Simulation summary

| crystal | symmetry | case | functional | result | measured |
|---|---|---|---|---|---|
| N3 Nb1 Ti1 Zr1 | P3m1 | - | vdW-DF3-opt1 | DOS near E$_F$ (about ±0.2 eV) 0.408 states/eV per atom | - |
| L12 TiRh$_3$ | - | -3% uniaxial strain along [111] | BEEF-vdW | DOS near E$_F$ (about ±0.2 eV) 0.952 states/eV per atom; mean Fermi velocity ⟨v$_F$⟩ 3.959 10⁵ m/s; strain energy 17.38 meV per atom; uniaxial stress σ (positive in tension) -12.69 GPa | - |
| D022 TaNi3 | I4/mmm | -2.4% biaxial strain in the (100) plane | PBEsol | DOS near E$_F$ (about ±0.2 eV) 0.384 states/eV per atom; mean Fermi velocity ⟨v$_F$⟩ 4.339 10⁵ m/s; strain energy 14.20 meV per atom; average of the two in-plane principal stresses (tension taken as positive) -8.258 GPa | - |
| Co1 Pd7 | I4/mmm | - | optB86b-vdW | DOS near E$_F$ (about ±0.2 eV) 1.506 states/eV per atom; spin polarization around the Fermi energy -49.28 %; maximum spin magnetic moment on a single atom 2.117 Bohr magnetons | - |
| Au1 Ga2 In1 La1 | Imm2 | - | PBEsol | DOS near E$_F$ (about ±0.2 eV) 0.286 states/eV per atom; shear modulus (VRH average) 35.02 GPa; E$_{Hill}$ 92.25 GPa; polarization-averaged intraband plasma energy 3.899 eV; bulk resistivity × MFP, directional mean 23.43 10⁻¹⁶ Ω m²; Poisson's ratio ν$_H$ in the Hill approximation 0.317 | - |
| BaNi3Ga2 | P6/mmm | - | LDA | DOS near E$_F$ (about ±0.2 eV) 0.402 states/eV per atom | - |
| ZrRhAu2 | P4/mmm | - | r²SCAN | DOS near E$_F$ (about ±0.2 eV) 0.987 states/eV per atom; mean Fermi velocity ⟨v$_F$⟩ 2.455 10⁵ m/s | - |
| C1 Nb1 Sn1 Ta1 | P-3m1 | - | r2SCAN+SOC | DOS near E$_F$ (about ±0.2 eV) 0.392 states/eV per atom | - |
| MoGaSb | I4mm | - | HSE06 | DOS near E$_F$ (about ±0.2 eV) 0.065 states/eV per atom | - |
| C4 Hf3 Zr1 | Pm-3m | - | LDA (VWN) | DOS near E$_F$ (about ±0.2 eV) 0.134 states/eV per atom | - |
| Au2 Cu4 Pt1 | I4/mmm | - | LDA (VWN) | DOS near E$_F$ (about ±0.2 eV) 0.322 states/eV per atom | - |
| Hf2 Pt1 Zr1 | P4/mmm | - | LDA | DOS near E$_F$ (about ±0.2 eV) 0.762 states/eV per atom; mean Fermi velocity ⟨v$_F$⟩ 3.631 10⁵ m/s | - |
| In2 Mg1 Sr1 Zn1 | I-4m2 | - | PBEsol+D3(BJ) | DOS near E$_F$ (about ±0.2 eV) 0.446 states/eV per atom | - |
| Ge1 P1 V1 | I4mm | - | HSEsol | DOS near E$_F$ (about ±0.2 eV) 0.128 states/eV per atom | - |
| Au1 Ga1 Sc2 | Fm-3m | - | r²SCAN | DOS near E$_F$ (about ±0.2 eV) 0.610 states/eV per atom; polarization-averaged intraband plasma energy 4.422 eV; bulk resistivity × MFP, directional mean 14.14 10⁻¹⁶ Ω m² | - |
| Au2SbTe | P-6m2 | on the lattice of Cu2SbTe | HSE06 | DOS near E$_F$ (about ±0.2 eV) 0.328 states/eV per atom | - |
| As1 In2 N1 | P3m1 | - | rSCAN | DOS near E$_F$ (about ±0.2 eV) 0.160 states/eV per atom; mean Fermi velocity ⟨v$_F$⟩ 3.747 10⁵ m/s | - |
| 3R-tantalum diselenide | - | - | r2SCAN+rVV10 | DOS near E$_F$ (about ±0.2 eV) 0.768 states/eV per atom; mean Fermi velocity ⟨v$_F$⟩ 2.725 10⁵ m/s | - |
| B1 Hf2 Te1 | R-3m | - | HSE06 | DOS near E$_F$ (about ±0.2 eV) 0.331 states/eV per atom; mean Fermi velocity ⟨v$_F$⟩ 6.384 10⁵ m/s | - |
| Cr1 Ga2 O4 | P-3m1 | - | rVV10 | DOS near E$_F$ (about ±0.2 eV) 0.327 states/eV per atom; spin polarization around the Fermi energy 63.67 %; shear modulus (VRH average) 34.91 GPa; E$_{Hill}$ 92.30 GPa; elastic stiffness constant C$_{11}$ 206.7 GPa; elastic stiffness constant C$_{12}$ 135.5 GPa | - |
| Nb1 Ni2 | P6/mmm | - | AM05 | DOS near E$_F$ (about ±0.2 eV) 1.403 states/eV per atom; mean Fermi velocity ⟨v$_F$⟩ 3.110 10⁵ m/s | - |
| TiNbCr4 | F-43m | - | LDA | DOS near E$_F$ (about ±0.2 eV) 0.687 states/eV per atom | - |
| Au2 Ba1 Sn2 | I4/mmm | - | HSE12s | DOS near E$_F$ (about ±0.2 eV) 0.390 states/eV per atom | - |
| Hf6CNO | P312 | -3% uniaxial strain along [1-100] | r2SCAN+SOC | DOS near E$_F$ (about ±0.2 eV) 0.612 states/eV per atom | - |
| Pt2Cu3 | C2/m | - | r2SCAN+rVV10 | DOS near E$_F$ (about ±0.2 eV) 0.511 states/eV per atom | - |
| molybdenum | - | +1.5% uniaxial strain along [001] | LDA | DOS near E$_F$ (about ±0.2 eV) 0.648 states/eV per atom; mean Fermi velocity ⟨v$_F$⟩ 7.702 10⁵ m/s; polarization-averaged intraband plasma energy 8.578 eV; ab-plane unscreened plasma frequency 8.606 eV; intraband plasma frequency ω$_p$ (E ∥ c) 8.520 eV; bulk resistivity × MFP, directional mean 6.034 10⁻¹⁶ Ω m² | Mo (Im-3m): product of resistivity and mean free path 7.7 10⁻¹⁶ Ω m² (film, 295 K, by Fuchs' model, Fuchs-Sondheimer fit of resistivity against thickness); unstrained Mo (Im-3m): plasma energy 7.2 eV (295 K, Drude fit), plasma energy 5.78 eV (from infrared Drude fit, optical) |
| Se5 Sn1 Zn4 | I4/mmm | - | HSE06 | DOS near E$_F$ (about ±0.2 eV) 0.168 states/eV per atom | - |
| BaCdAl2Si | Imm2 | - | LDA | DOS near E$_F$ (about ±0.2 eV) 0.270 states/eV per atom | - |
| Ga4 La1 Sr1 | I-4m2 | on the lattice of SrLaSi4 | PBEsol | DOS near E$_F$ (about ±0.2 eV) 0.778 states/eV per atom; polarization-averaged intraband plasma energy 4.012 eV; ab-plane unscreened plasma frequency 3.619 eV; intraband plasma frequency ω$_p$ (E ∥ c) 4.701 eV; bulk resistivity × MFP, directional mean 13.41 10⁻¹⁶ Ω m²; product of resistivity and electron mean free path in the ab plane 15.29 10⁻¹⁶ Ω m² | - |
| dicobalt silicide | Fm-3m | +1% biaxial strain in the (001) plane | WC | DOS near E$_F$ (about ±0.2 eV) 1.501 states/eV per atom; mean Fermi velocity ⟨v$_F$⟩ 2.905 10⁵ m/s; spin polarization around the Fermi energy -28.81 %; maximum spin magnetic moment on a single atom 0.201 Bohr magnetons | - |
| NiSn | P63/mmc | - | SOGGA | DOS near E$_F$ (about ±0.2 eV) 0.517 states/eV per atom; mean Fermi velocity ⟨v$_F$⟩ 6.982 10⁵ m/s | - |
| C1 Ge1 Ta2 | R3m | - | HSE06 | DOS near E$_F$ (about ±0.2 eV) 0.214 states/eV per atom; mean Fermi velocity ⟨v$_F$⟩ 7.352 10⁵ m/s | - |